With DFT (r2SCAN), we obtain for Cs3RhTl2Pb2 in P4/mmm a ΔHf of -0.22 eV per atom.
Calculations on tetragonal BaLu2ZnO5 in P4mm with r2SCANh yield a ΔHf of -3.06 eV per atom.
Calculations on monoclinic molybdenum pentoxide in C2/m with r2SCAN+U yield a highest magnetic moment on any atom of 0.40 μ_B and a μ_0M_s of 0.00 T.
Calculations on hexagonal Na2Ca3Bi3 in P6_3/mcm with DFT (PBE) yield an average volume per atom of 33.1 Å³ per atom.
Calculations on CsBaLuI6 in P-31c with DFT (PBE) yield an average volume per atom of 57.4 Å³ per atom.
Calculations on YScCl3 in C2/m with hybrid DFT (HSE06) yield a calculated lowest direct bandgap of 1.06 eV.
With r2SCAN+U, we obtain for rhombohedral gallium ferrite in R3m a calculated lowest direct bandgap of 1.99 eV. Experimentally, FeGaO3 (rhombohedral, R3c) has a band gap of 2.26 eV (film, nanostructure, UV-vis absorption).
With r2SCAN+U+rVV10, we obtain for tetragonal FrRaCrF5 in I4/mmm a highest magnetic moment on any atom of 2.89 μ_B, a μ_0M_s of 0.00 T and an energy change from FM to the most stable non-FM ordering of -148 meV per magnetic atom.
Calculations on monoclinic Fe2Ge2O7 in C2/m with DFT (r2SCAN) yield an average volume per atom of 11.6 Å³ per atom.
With DFT (r2SCAN), we obtain for rhombohedral CeSn4As5 in R-3m a ΔHf of -0.36 eV per atom.
With HSEsol, we obtain for tetragonal BaCu2As2 in I4/mmm a net magnetic moment μ of 0.00 Bohr magnetons per atom.
Calculations on L12 NiPt3 with DFT (r2SCAN) yield a bulk elastic modulus of 254 GPa.